DFT results

ordered Ta0.25Nb0.75S2 [P2/m], (001) biaxial strain, ε_∥ = +1.5%, ε_⊥ = 0
functional: GFN1-xTB (tight binding)
remark: doubtful: this method may have relaxed the cell to another structure than the given one
calculated band gap E_g: 0.00 eV

GaAl2N3 [P3m1], +3% [0001] uniaxial strain, lateral dimensions fixed
functional: DFT-PBE
calculated band gap E_g: 2.42 eV
experimental value: GaAl2N3 (alloy, P63mc): band gap = 4.87 eV (film, optical transmittance and reflectance)

NaCrO2 [C2/m]
functional: RPBE
calculated band gap E_g: 1.72 eV

SnZr2Te6 [P-3m1], lattice parameters set to SnPt2Te6 values
functional: r2SCAN+rVV10
calculated band gap E_g: 0.00 eV

Hf2MoCN2 [P3m1], (0001) biaxial strain, ε_∥ = -1.5%, ε_⊥ = 0
functional: revPBE
calculated band gap E_g: 0.00 eV

BaSnO3 [Imma]
functional: SCAN
calculated band gap E_g: 1.48 eV
experimental value: BaSnO3 (cubic perovskite, Pm-3m): band gap = 2.95 eV (single crystal, optical transmission)

Cd3Zn3S5Se [P3m1]
functional: HSE06@PBE
calculated band gap E_g: 2.23 eV

ordered Sn0.125Si0.875 [Cm]
functional: WC
remark: doubtful: the gap is so narrow that the bands may be crossed or inverted
calculated band gap E_g: 0.08 eV